Simulation summary

Within GW (G0W0 from r²SCAN), PbHfO3 in R-3 is found to have a computed smallest direct gap of 5.012 eV. In experiments on PbHfO3 (perovskite, Pbam), the band gap is 3.4 eV (optical measurement). Within HSE06@PBE, BaPbHf<sub>2</sub>O<sub>6</sub> in Pmm2, orthorhombic (shear strain of +4.5% between the [001] and [010] directions) is found to have a computed smallest direct gap of 4.962 eV. ZnSe in P6<sub>3</sub>mc, hexagonal was studied in GW (G0W0 from PBE), where its computed smallest direct gap equals 2.233 eV. When ZnSe (F-43m) is measured, the band gap is 2.8 eV (bulk). Within evGW0@r²SCAN, BiAlPAs in Cm, monoclinic is found to have a computed smallest direct gap of 1.165 eV. Within DD-PBE0, Ba<sub>3</sub>ZnTaNbO<sub>9</sub> in P3m1, trigonal is found to have a computed smallest direct gap of 5.154 eV. Mg<sub>4</sub>Zn<sub>3</sub>CdSe<sub>8</sub> in C2, monoclinic (uniaxially strained by +3% along [001]) was studied in r²SCAN0, where its computed smallest direct gap equals 3.755 eV. C7H13Cl2N in P212121 (at 1 GPa) was studied in HISS, where its computed smallest direct gap equals 7.340 eV. Within PBEsol+D3(BJ), Cd<sub>2</sub>SeTe in P-4m2, tetragonal is found to have a computed smallest direct gap of 0.484 eV.